At the r2SCAN meta-GGA level, hcp technetium in P6_3/mmc shows a bulk modulus of 319 GPa. In the lab, it shows a bulk modulus of 288 GPa (X-ray diffraction in a diamond anvil cell to 67 GPa).
At the HSE06+D3 level, Cs2SnP2Se6 in P2_1/c shows a volume of 31.4 Å³/atom. When Cs2SnP2Se6 (P21/c) is measured, the volume is 32.97 Å³/atom (293 K, diffraction).
At the DFT (PBEsol) level, K3B6O10Cl in R3m shows a lattice constant a of 10.062 Å and a lattice constant c of 8.911 Å. When it is measured, a = 10.075, c = 8.864 Å (296 K, diffraction).
According to RPBE, pyrochlore yttrium dititanate has a formation energy of -3.14 eV/atom. In the lab, it shows a formation enthalpy of -3870 kJ/mol (powder, 298.15 K, oxide melt solution calorimetry).
According to SCAN, NbAu2 in P6/mmm has a volume of 16.8 Å³/atom. In the lab, it shows a volume of 16.69 Å³/atom (diffraction).
According to r2SCAN+D4, orthorhombic antimony(III) selenide (remark: the highest of several in any direction) has a LO phonon at Γ of 232 cm⁻¹.
At the BEEF-vdW level, As2O5 in P212121 shows a lattice constant a of 4.722 Å, a lattice constant b of 8.631 Å and a lattice constant c of 8.798 Å. In experiments on As2O5 (P212121), a = 4.626, b = 8.45, c = 8.646 Å (diffraction, on the paper's own axes).
At the HSE06 hybrid DFT level, lithium hydride in Fm-3m shows a formation energy of -0.45 eV/atom. Experimentally, it has a formation enthalpy of -90.5 kJ/mol (rock-salt, 298 K).
At the vdW-DF3-opt2 level, cubic yttrium(III) oxide in Ia-3 shows a volume of 14.9 Å³/atom. As measured, Y2O3 (Ia-3) has a volume of 15.07 Å³/atom (298 K, diffraction).
According to optB88-vdW, RbSc(SeO3)2 in P63mc has a calculated least direct gap of 4.12 eV. In experiments on it, the optical gap is 4.9 eV (298 K, UV-vis diffuse reflectance).
At the vdW-DF-cx level, GdIn3 in Pm-3m shows a lattice constant a of 4.597 Å. As measured, GdIn3 (Pm-3m) has a = 4.607 Å (single crystal, 295 K, X-ray diffraction).
At the B3LYP level, perovskite BaZrS3 in Pnma (remark: of the electrons alone, at long wavelengths) shows a refractive index of 2.71 and a birefringence of 0.0180.
According to HSE06+D3, cubic silver(I) phosphate has a lattice constant a of 5.984 Å. Measurements on Ag3PO4 (P-43n) find a = 6.004 Å (diffraction structure determination).
According to r2SCAN0, romarchite (stannous oxide) has a formation energy of -1.29 eV/atom. As measured, it has a formation enthalpy of -280.7 kJ/mol (298 K).
At the LC-ωPBE level, Li2CdGeS4 in Pmn21 (on the r2SCAN structure) shows a calculated band gap of 8.48 eV. Experimentally, it has an optical gap of 3.1 eV (at an unstated temperature, by diffuse reflectance).
According to SCAN, type-I clathrate Ba4Au3Ge20 has a formation energy of -0.43 eV/atom.
At the r2SCAN meta-GGA level, CsCl-type LaAg shows a cohesive energy of 3.66 eV per atom.
According to r2SCAN+rVV10, CsCl-type TiOs has a volume of 14.5 Å³/atom. When it is measured, the volume is 14.47 Å³/atom (diffraction).
At the BEEF-vdW level, diamond-cubic germanium in Fd-3m (remark: the same as without the splitting, since it has no polar mode) shows a highest phonon at Γ with LO-TO splitting of 270 cm⁻¹. As measured, it has a zone-centre LO phonon of 301 cm⁻¹ (300 K).
According to HSEsol, magnesium ferrite in Imma has a lattice constant a of 5.865 Å, a lattice constant b of 5.871 Å and a lattice constant c of 8.283 Å.
According to HSE06+D3, orthorhombic lithium tetrahydroborate has a lattice constant a of 6.794 Å, a lattice constant b of 4.262 Å and a lattice constant c of 6.505 Å.
According to vdW-DF2, rocksalt magnesium sulphide in Fm-3m has a formation energy of -1.63 eV/atom. In the lab, MgS (Fm-3m) shows a formation enthalpy of -346 kJ/mol (298.15 K).
At the revPBE level, cubic tricobalt tetraoxide (remark: in its own antiferromagnetic order) shows a magnetic moment of 0.00 μB/atom.
According to optB86b-vdW, IrGe in Pnma has a formation energy of -0.30 eV/atom. Experimentally, it has a formation enthalpy of -66.21 kJ/mol (direct synthesis calorimetry).
At the DFT-LDA level, AlB2-type tantalum diboride shows a volume of 8.8 Å³/atom. When TaB2 (P6/mmm) is measured, the volume is 8.90 Å³/atom (diffraction).
According to HSEsol, lithium calcium hexafluoroaluminate in P-31c has a volume of 11.4 Å³/atom. Experimentally, it has a volume of 11.63 Å³/atom (diffraction).
At the revTPSS level, Ag2GeS3 in Cmc21 shows a volume of 22.1 Å³/atom. Measurements on Ag2GeS3 (Cmc21) find a volume of 22.06 Å³/atom (diffraction).
At the DFT (PBEsol) level, LiSn2As2 in R-3m shows a formation energy of -0.25 eV/atom.
At the r2SCAN meta-GGA level, spinel CdCr2Se4 in Fd-3m shows a volume of 22.6 Å³/atom. When it is measured, the volume is 22.12 Å³/atom (diffraction).
According to DFT (PBE), YAP (yttrium monoaluminate) has an elastic constant C33 of 351 GPa, an elastic constant C44 of 130 GPa and an elastic constant C66 of 153 GPa.
At the r2SCANh level, Fe4O5 in Cmcm shows a spin moment of Fe of 3.78 μB and a spin moment of O of 0.20 μB.
At the revPBE+D3 level, diiron arsenide in P4/nmm shows an elastic constant C33 of 292 GPa, an elastic constant C44 of 20.4 GPa and an elastic constant C66 of 70.1 GPa.